At the revPBE level, Bi2Sr2O5 (No. 62) shows a volume of 20.9 Å³/atom.
According to r2SCAN+U, orthorhombic gadolinium ferrite (remark: without LO-TO splitting) has a highest zone-center phonon frequency of 649 cm-1. As measured, GdFeO3 (Pnma) has a highest zone-centre phonon of 640.5 cm⁻¹ (powder, 80 K, Raman).
At the r2SCAN level, monoclinic GeP (C2/m) shows a calculated least direct gap of 1.31 eV. Experiment gives it a band gap of 0.9 eV.
At the vdW-DF-cx level, hexagonal diiron phosphide shows a formation energy of -0.52 eV/atom. As measured, Fe2P (P-62m) has a formation enthalpy of -38.5 kcal/mol (298 K).
At the rVV10, Reuss's bound, as under hydrostatic pressure level, rhodochrosite (manganous carbonate) (No. 167) shows a bulk modulus of 102 GPa. In the lab, it shows a bulk modulus of 107 GPa (calcite structure, powder, 300 K, high-pressure energy-dispersive XRD).
At the HSE06 level, bismuth orthogermanate (No. 220) (remark: of the electrons alone, at long wavelengths) shows a refractive index of 1.97 and a birefringence of 0.000. As measured, it has a refractive index of 2.15 (undoped).
At the r2SCAN+rVV10 with independent particles and HSE06's gap, where absorption reaches 1 per μm level, BiKSe2 (No. 166) (cell and ions relaxed in r2SCAN+rVV10) (remark: by direct transitions alone, 0.53 eV above the indirect gap) shows a calculated optical gap of 2.28 eV. Measurements on BiKSe2 (R-3m) find a band gap of 1.09 eV (powder, diffuse reflectance).
According to r2SCAN+rVV10, YAG (yttrium aluminium garnet) has an isotropic shear modulus of 114 GPa, an isotropic Young's modulus of 286 GPa, an isotropic Poisson's ratio of 0.251, an elastic constant C11 of 342 GPa, an elastic constant C12 of 116 GPa and an elastic constant C13 of 116 GPa. Measurements on it find a shear modulus of 115.7 GPa (ceramic), a Young's modulus of 290 GPa (garnet, ceramic, slight Al excess, contains alumina inclusions), a Poisson's ratio of 0.25 (garnet, single crystal, laser rod material), a C11 of 334 GPa (295 K) and a C12 of 111 GPa (single crystal, 300 K).
According to BEEF-vdW, K4Si23 (No. 223) has a longitudinal speed of sound of 7.66 km/s, a transverse speed of sound of 4.68 km/s and a Debye temperature of 562 K. Experimentally, it has a Debye temperature of 577 K (type-I clathrate).
According to revPBE+D3, brunogeierite (iron(II) orthogermanate) (remark: D3 may have made this false) has a volume of 10.7 Å³/atom. Experimentally, it has a volume of 10.63 Å³/atom (diffraction).
According to revTPSS, α-diarsenic tritelluride (No. 12) has a bulk modulus of 24 GPa. In the lab, As2Te3 (C2/m) shows a bulk modulus of 24 GPa (powder, high-pressure X-ray diffraction).
At the HSEsol level, spinel-type potassium cadmium cyanide shows a volume of 23.9 Å³/atom. Experiment gives it a volume of 24.06 Å³/atom (diffraction).